First-principles data

Mg2VO3 (space group C2/m) was studied in DFT-r2SCAN, where its volume equals 9.5 Å³ per atom. Within DFT-PBE, Li2NbF6 (space group P-31m) is found to have an energy of formation of -2.99 eV per atom. TlGe2Te3 (space group C2/m) was studied in HSEsol, where its calculated least direct gap equals 0.94 eV and its density equals 6.26 g/cm³. CrO(OH) (space group Cmc21) was studied in r2SCAN+U+rVV10, where its density equals 4.01 g/cm³ and its energy above competing phases equals 21 meV/atom. Measurements on CrO(OH) (bracewellite, Pnma) find a density of 4.47 g/cm³ (single crystal). Hf9Os3PtSi (space group P6_3/mmc) was studied in DFT-r2SCAN, where its net moment equals 0.00 μB per atom. CdI2-type manganese diiodide was studied in DFT-HSE06, where its energy of formation equals -0.95 eV per atom. When it is measured, the formation enthalpy is -59.3 kcal/mol (298 K). Within DFT-r2SCAN, Zr5Pb3Sn (space group P63/mcm) is found to have an energy of formation of -0.46 eV per atom. Yb5As2Te (space group I4/mcm) was studied in DFT-PBE, where its volume equals 27.0 Å³ per atom. Within DFT-HSE06, TlC4Br (space group Immm) is found to have a calculated band gap of 0.00 eV. TlAgF6 (space group P42/m) was studied in DFT-r2SCAN, where its volume equals 18.1 Å³ per atom. α-trilithium hexahydroaluminate was studied in DFT-PBE, where its energy of formation equals -0.28 eV per atom. In experiments on Li3AlH6 (R-3), the formation enthalpy is -311 kJ/mol (most negative of the experimental literature values in a review). NiPdPt2O6 (space group Cmmm) was studied in r2SCAN+U, where its net moment equals 0.00 μB per atom. Within DFT-r2SCAN, palladosilicide (dipalladium silicide) is found to have a density of 9.45 g/cm³, a cohesive energy of 4.97 eV/atom and a states at Fermi level of 0.194 per eV per atom. As measured, it has a density of 9.59 g/cm³. Within DFT-r2SCAN, Na2TlGdO4 (space group Fmmm) is found to have a volume of 13.8 Å³ per atom. Fe7CdN2 (space group P4/mmm) was studied in DFT-r2SCAN (remark: the magnetic order is undecided), where its net moment equals 1.83 μB per atom. NaLiSn2S5 (space group Ama2) was studied in DFT-r2SCAN, where its net moment equals 0.00 μB per atom. Within r2SCAN+rVV10, HS2O3Cl3 (space group P1) is found to have an energy of formation of -0.62 eV per atom. Within r2SCAN+rVV10, NaTl2BiF6 (space group R-3) is found to have a volume of 17.4 Å³ per atom. Within DFT-r2SCAN, CeNi2Sb2 (space group I4/mmm) is found to have a largest atomic moment of 0.98 μB, a magnetisation of 0.00 T, a size of the spin polarisation at Fermi level of 0.0 % and a lead of parallel spins over the best other order of -1 meV per magnetic atom. Within DFT-HSE06, alpha-titanium nitride bromide is found to have a calculated least direct gap of 1.60 eV. Ti8N (space group P-3m1) was studied in DFT-PBE, where its energy of formation equals -0.42 eV per atom. Cs3AuO (space group P63/mmc) was studied in r2SCAN+rVV10, where its net moment equals 0.00 μB per atom. V4SiB4 (space group Immm) was studied in DFT-r2SCAN, where its volume equals 9.3 Å³ per atom. Ca3CdPb2 (space group P-3m1) was studied in DFT-r2SCAN, where its density equals 6.20 g/cm³, its energy above competing phases equals 13 meV/atom, its cohesive energy equals 2.76 eV/atom and its states at Fermi level equals 0.42 per eV per atom.